DFT results

crystal & symmetry & system & measured & functional & result \\
\hline
hexagonal TaScP$_{2}$Cl$_{2}$ & #187 & - & - & LDA (VWN) & electronic density of states near the Fermi level (within about 0.2 eV) 0.596 states/eV per atom \\
trigonal HfSSe & #156 & +3% shear strain between [1-100] and [11-20] & - & LDA & calculated energy gap 0.32 eV \\
trigonal TiC & #156 & - & TiC (Fm-3m): volume 10.13 Å³/atom (diffraction) & PET-OMat-S (machine-learned potential) & volume per atom 13.7 Å³ per atom \\
ZrSeTe & P63mc & on the lattice of MoSeTe & - & r²SCAN+D3(BJ) & calculated energy gap 0.00 eV \\